DFT results

Calculations on Ge3 O8 Si1 (C2) with DFT-PBEsol yield a conduction-band effective mass of 0.50 m_0.
As measured, unstrained CdGa2Se4 (I-4) has an electron mass of 0.14 m_e (single crystal, 13 K, analysis of measured exciton spectra). With DFT-r2SCAN, we obtain for defect chalcopyrite CdGa2Se4 (-2% biaxial strain in the (001) plane) a conduction-band effective mass of 0.17 m_0.